Simulation summary

r2SCAN run on CaCdSi [P4/nmm] finished: lattice constant a = 4.372 Å, lattice constant c = 7.281 Å, density = 4.309 g/cm³, mean distance to the nearest neighbour = 2.894 Å, mean distance from Si to its 9 nearest neighbours = 2.996 Å
LDA run on KYIn2Br6 [R3] (remark: doubtful: it includes the strain energy of another functional's geometry) finished: formation energy = -1.56 eV per atom
r2SCAN run on Mg6RhAg [I4/mmm] finished: formation energy = -0.20 eV per atom
r2SCAN-L run on SrPbSe2 [P4/mmm] finished: hole mass (harmonic mean over directions) = 0.186 m_e
r2SCAN+D3(BJ) run on HfMo3S6Te2 [P3m1] finished: lowest optical phonon at the zone centre (negative if imaginary) = 15.30 cm⁻¹
SG4 run on PdIn2SnBi [P3m1] finished: density of states within about 0.2 eV of the Fermi level = 0.441 states/eV per atom
HISS+SOC run on Pd7Zn [Fm-3m] finished: density of states within about 0.2 eV of the Fermi level = 0.959 states/eV per atom
PET-OMAD-S (machine-learned potential) run on La6Cu3Ni [Amm2], -0.5% uniaxial strain along [010] finished: lowest optical phonon at the zone centre (negative if imaginary) = -43.15 cm⁻¹
PBEsol run on hafnium fluoride [Fdd2] (remark: doubtful) finished: volume = 14.9 Å³ per atom; vs measured: HfF4 (C2/c): volume = 11.89 Å³/atom (diffraction)
PET-OMat-S+D3(BJ) (machine-learned potential) run on TeSe3O8 [Ama2], -1% uniaxial strain along [010] (remark: without LO-TO splitting) finished: highest zone-center phonon = 861 cm⁻¹
SCAN+rVV10 run on Mg3NiO4 [Pm-3m], -1.5% uniaxial strain along [110] finished: magnetic moment = 0.00 μB per atom
LDA run on La2YScO6 [P-6m2] finished: volume = 18.9 Å³ per atom